HSE06+D3(BJ) run on ZrPt₂Se₄Te₂ (space group P3m1) finished: density of states within about 0.2 eV of the Fermi level = 0.129 states/eV per atom
DD-PBE0+SOC run on BaHfP2O8 (space group C2/m), +1.5% uniaxial strain along [001], other dimensions held finished: theoretical band gap = 8.63 eV
DFT (PBEsol) run on AgCd₂TlSe₄ (space group I4̄2m) finished: formation energy = -0.35 eV per atom
rVV10 run on PtSSe (space group C2/m) (remark: without LO-TO splitting) finished: highest zone-center phonon frequency = 308 cm⁻¹
DFT-LDA run on Pb2SnBr6 (space group R-3m) (remark: without LO-TO splitting) finished: highest zone-center phonon frequency = 168 cm⁻¹
DFT (PBEsol) run on RhPt₂Zn (space group Cmmm), -1.5% equibiaxial strain in (001) finished: lowest optical phonon at the zone centre (negative if imaginary) = 71.97 cm⁻¹
DFT (PBEsol) run on W4TiN5 (space group P-6m2) finished: volume = 9.9 Å³ per atom
HSE06 hybrid DFT run on TiTa₂W₃ (space group Amm2) finished: density of states within about 0.2 eV of the Fermi level = 0.730 states/eV per atom
DFT (PBEsol) run on Ni₅Si (space group Cmmm) finished: volume = 10.4 Å³ per atom
DFT (PBEsol) run on SrSiF₆ (space group R3̄), in the CaSiF₆ lattice finished: static dielectric constant = 5.1
BLYP run on Mg₂CdZnO₄ (space group P4̄m2), +1% strain along [001], no Poisson relaxation finished: energy relative to the unstrained cell = 0.396 meV/atom, uniaxial stress, positive in tension = 1.304 GPa
HSE06 hybrid DFT run on Rb4SnPbAs4 (space group I222) finished: volume = 37.9 Å³ per atom
r2SCAN meta-GGA run on VW₃CN₃ (space group Amm2), in the NbW₃CN₃ lattice finished: resistivity at 300 K = 28.5 μΩ cm
DFT (PBEsol) run on Cs₂PdClBr₃ (space group Amm2) finished: bulk modulus = 10 GPa
r2SCAN+D3(BJ) run on TiSe₂ (space group R3m) finished: volume = 22.0 Å³ per atom [lab value: TiSe2 (P-3m1): volume = 21.80 Å³/atom (diffraction)]
MACE-MPA-0 (machine-learned potential) run on Ru3RhSn8 (space group P422), +2% biaxial strain in the (100) plane, other dimensions held finished: lowest optical phonon at the zone centre (negative if imaginary) = 50.84 cm⁻¹
r2SCAN0 run on LiLaNI (space group R3m), in the LiLaNBr lattice finished: theoretical smallest direct gap = 3.943 eV
PET-OMat-S (machine-learned potential) run on TiIrAg₂ (space group P4/mmm) finished: formation energy = -0.07 eV per atom
M05-2X run on Ge₆S₅Te (space group C2/m) finished: theoretical band gap = 2.25 eV
optB86b-vdW run on TaPt₂ (space group I4/mmm) finished: density of states within about 0.2 eV of the Fermi level = 0.417 states/eV per atom, mean Fermi velocity = 5.121 10⁵ m/s
CHGNet 0.3.0 (machine-learned potential) run on SrGeNb₂O₈ (space group C2/m) finished: bulk modulus = 46 GPa
r2SCAN+D4 run on Al₄Te₃SeAt₄ (space group P1) (remark: doubtful: it includes the strain energy of another functional's geometry) finished: energy of mixing from AlSeAt and AlTeAt in the C2/m structure = 4.685 meV/atom
r2SCAN meta-GGA run on Pd₃Pt₃Ag₂ (space group C2/m) finished: density of states within about 0.4 eV of the Fermi level = 0.901 states/eV per atom, highest zone-centre vibration of the computed cell = 219.5 cm⁻¹
r2SCAN meta-GGA run on 2H delafossite YCuO₂, +0.8% uniaxial deformation along [0001] (remark: without LO-TO splitting) finished: highest zone-center phonon frequency = 723 cm⁻¹